PBEsol gives a sheet of HfSe2 a unit-cell parameter a of 3.617 angstrom and a thickness d from the bottommost to the topmost atom of 3.347 angstrom.
PBEsol gives tetragonal HgZnSnS4 (space group No. 82) a unit-cell parameter a of 5.595 angstrom, a c of 10.63 angstrom, a density of 5.120 g/cm3, an average nearest-neighbor distance ⟨dNN⟩ of 2.372 angstrom and an average bond length from S to its 3 closest atoms of 2.431 angstrom.
PBEsol predicts that hexagonal NbMoN2 (space group No. 187) has a unit-cell parameter a of 2.892 angstrom, a c of 5.671 angstrom, a density of 8.768 g/cm3, an average nearest-neighbor distance ⟨dNN⟩ of 2.182 angstrom and a shortest interatomic distance of 2.173 angstrom.
PBEsol predicts that Pd(Co) (12-fold site) in cubic Mn2Co21B6 (space group No. 225) (substitution level 1/21) has a unit-cell parameter a of 10.32 angstrom, an average bond length at the dopant site (12 nearest neighbors) of 2.509 angstrom and a volumetric strain based on volume per atom of 1.647 %.
PBEsol predicts that gamma-P3N5 (space group Imm2) has a unit-cell parameter a of 2.618 angstrom, a cell length b of 12.91 angstrom and a c of 4.410 angstrom. In the lab, it shows a = 2.617 Å (powder, synchrotron XRD, on the paper's own axes).
PBEsol gives TiRuGe (space group P4/nmm) a unit-cell parameter a of 3.945 angstrom and a c of 6.061 angstrom.
PBEsol gives a (001) film of InCl (about 9 Å thick) a unit-cell parameter a of 4.234 angstrom, a cell length b of 11.87 angstrom, an average nearest-neighbor distance ⟨dNN⟩ of 2.786 angstrom and a thickness d from the bottommost to the topmost atom of 6.320 angstrom.
PBEsol gives Ge(Al) in B3 aluminium phosphide (substitution level 1/16) a unit-cell parameter a of 5.468 angstrom, an average bond length at the dopant site (4 nearest neighbors) of 2.381 angstrom and a volumetric strain based on volume per atom of -0.195 %.
r2SCAN predicts that rhombohedral ZnGeN2 (zinc germanium nitride) (space group No. 166) has a unit-cell parameter a of 2.957 angstrom, a c of 15.09 angstrom, a density of 7.236 g/cm3, an average nearest-neighbor distance ⟨dNN⟩ of 2.078 angstrom and a shortest interatomic distance of 2.031 angstrom.
PBEsol gives Ga(Si) (site 4 of 4) in monoclinic Ni3IrSi4 (space group No. 6) (substitution level 1/16) a unit-cell parameter a of 5.216 angstrom, a cell length b of 3.329 angstrom, a c of 5.781 angstrom, an average bond length at the dopant site (8 nearest neighbors) of 2.505 angstrom and a volumetric strain based on volume per atom of 0.539 %.
PBEsol gives Ir(Pt) (next to 4 Co and 8 Cu) in tetragonal Co3Pt2Cu3 (space group No. 99) (12.5% Ir doping) a unit-cell parameter a of 3.648 angstrom, a c of 7.240 angstrom, an average bond length at the dopant site (12 nearest neighbors) of 2.574 angstrom and a volumetric strain based on volume per atom of -0.170 %.
PBE gives Bi(Si) in sinoite (disilicon dinitride oxide) (25% Bi doping) a unit-cell parameter a of 9.570 angstrom, a cell length b of 5.678 angstrom, a c of 5.106 angstrom, an average bond length at the dopant site (4 nearest neighbors) of 2.212 angstrom and a volumetric strain based on volume per atom of 12.49 %.
PBEsol predicts that CdHg5S5Se (space group P3m1) has a unit-cell parameter a of 4.188 angstrom and a c of 20.53 angstrom.
PBEsol predicts that tetragonal CoNiSn4 (space group No. 123) has a unit-cell parameter a of 4.348 angstrom and a c of 6.133 angstrom.
PBEsol gives PtPdTe4 (space group P21/c) a unit-cell parameter a of 6.585 angstrom, a cell length b of 6.576 angstrom, a c of 6.556 angstrom, a density of 9.499 g/cm3, an average nearest-neighbor distance ⟨dNN⟩ of 2.701 angstrom and a conventional-cell β of 90.80 degrees.
LDA predicts that Ag2In (space group R3m) has a unit-cell parameter a of 3.017 angstrom, a c of 20.54 angstrom, a density of 10.17 g/cm3, an average nearest-neighbor distance ⟨dNN⟩ of 2.840 angstrom and a shortest interatomic distance of 2.810 angstrom.
PBEsol gives Nb(Ti) in orthorhombic BaTiO3 (BTO) (space group No. 25) (biaxial ε∥ = -1% on (100), 25% Nb) a unit-cell parameter a of 3.916 angstrom, a cell length b of 4.026 angstrom, a c of 4.003 angstrom, an average bond length at the dopant site (6 nearest neighbors) of 1.993 angstrom and a volumetric strain based on volume per atom of 1.093 %.
PBEsol predicts that fluorite cerium dioxide has a unit-cell parameter a of 5.398 angstrom. In the lab, it shows a = 5.41 Å (fluorite, X-ray diffraction).
PBEsol gives Ga substituting for Al (next to 8 Al and 4 Cu) in CuAl3 (space group C2/m) (5.56% Ga) a unit-cell parameter a of 8.930 angstrom, a cell length b of 2.824 angstrom, a c of 4.770 angstrom, an average bond length at the dopant site (12 nearest neighbors) of 2.788 angstrom and a volumetric strain based on volume per atom of 0.025 %.
PBEsol predicts that tetragonal TiO2 (titania) (space group No. 122) has a unit-cell parameter a of 5.900 angstrom, a c of 8.344 angstrom, a density of 1.826 g/cm3, an average nearest-neighbor distance ⟨dNN⟩ of 1.806 angstrom and an average bond length from Ti to its 4 closest atoms of 1.806 angstrom. Experimentally, TiO2 (phase not stated) has a density of 4.25 g/cm³ (theoretical density).
PBE predicts that Ti3CN2 (space group P-3m1) has a unit-cell parameter a of 3.025 angstrom, a c of 7.409 angstrom, a density of 5.192 g/cm3, an average nearest-neighbor distance ⟨dNN⟩ of 2.128 angstrom and a shortest interatomic distance of 2.123 angstrom.
LDA gives As(Te) in trigonal Cd2SeTe (space group No. 156) (substitution level 1/9) a unit-cell parameter a of 4.339 angstrom, a c of 7.188 angstrom, an average bond length at the dopant site (4 nearest neighbors) of 2.536 angstrom and a volumetric strain based on volume per atom of -1.391 %.
r2SCAN gives tetragonal Mg2CdZnO4 (space group No. 123) a unit-cell parameter a of 4.396 angstrom and a c of 4.399 angstrom.
PBEsol gives Ga(Ge) in rhombohedral Pd4Al3Ge (space group No. 146) (substitution level 1/4) a unit-cell parameter a of 6.891 angstrom, a c of 8.402 angstrom, an average bond length at the dopant site (7 nearest neighbors) of 2.615 angstrom and a volumetric strain based on volume per atom of -0.267 %.